compound & space group & system & functional & atomic volume [Å3/atom] & measured \\
\hline
C26H12Br4FeO2S12 & C2/c & +1% biaxial strain in the (001) plane & r²SCAN+D3(BJ) & 15.1 & unstrained C26H12Br4FeO2S12 (C2/c): volume = 15.47 Å³/atom (296 K, diffraction) \\
Cs2SnCl2At2 & I4/mmm & - & r²SCAN & 44.2 & - \\
SrNiPdSn2 & P4/nmm & - & r²SCAN & 22.2 & - \\
SiHBr3 & P6_3 & at 2 gigapascals & PET-OMAD-S+D3(BJ) (machine-learned potential) & 23.2 & - \\
W3Se3S2Te & Cm & - & rev-vdW-DF2 & 20.5 & - \\
FeCo3Ni2 & Amm2 & - & PBEsol & 10.5 & - \\
zircon-type ScVO4 & I41/amd & - & PET-OMAD-S+D3(BJ) (machine-learned potential) & 11.4 & volume = 11.72 Å³/atom (diffraction) \\
Fe3Ge & Fm-3m & +1.5% uniaxial strain along [111] & WC & 11.2 & unstrained Fe3Ge (P63/mmc): volume = 12.21 Å³/atom (diffraction) \\
AlGaS2Se & Cmc2_1 & (010) biaxial strain, ε = -0.8% & r²SCAN+D3(BJ) & 20.3 & - \\
orthorhombic Bi2Se3 & Pnma & -0.75% uniaxial strain along [010] & PET-OMat-S (machine-learned potential) & 30.3 & unstrained Bi2Se3 (Pnma): volume = 28.11 Å³/atom (diffraction) \\
B2Al3NP4 & R3m & - & r²SCAN & 14.7 & - \\
Cs2NaNbOBr5 & I4mm & - & PBEsol & 30.2 & - \\
CsCl-type SrTe & Pm-3m & - & TPSS & 34.1 & - \\
Co3Zn2Si & P-3m1 & - & PBEsol & 10.9 & - \\
BaZnIn6 & P4/mmm & - & r²SCAN & 27.7 & - \\
HMnOCl & Cmc2_1 & - & r²SCAN & 13.5 & - \\
SmAuGe & Cmc2_1 & - & PBEsol & 21.9 & - \\
Ba4Mg3Zn & P4/mmm & -1.2% biaxial strain in the (001) plane & LDA & 35.0 & - \\
Ti2SnP & P6_3/mmc & - & SCAN & 17.8 & - \\
rock-salt CoN & - & - & PBEsol & 7.7 & - \\
C14H8Hg2I4S6 & P-1 & +0.75% biaxial strain in the (001) plane & HSE06+D3 & 19.1 & unstrained C14H8Hg2I4S6 (P-1): volume = 17.91 Å³/atom (100 K, diffraction) \\
Li2HgSiSSe3 & P1 & ordering with P1 symmetry, 50% of pairs unlike & PBEsol & 23.0 & - \\
WB2 & R-3m & - & LDA & 8.9 & WB2 (P6/mmm): volume = 8.03 Å³/atom (diffraction) \\
Pb4H6Cl10Si4 & P-1 & - & r²SCAN+D3(BJ) & 25.6 & - \\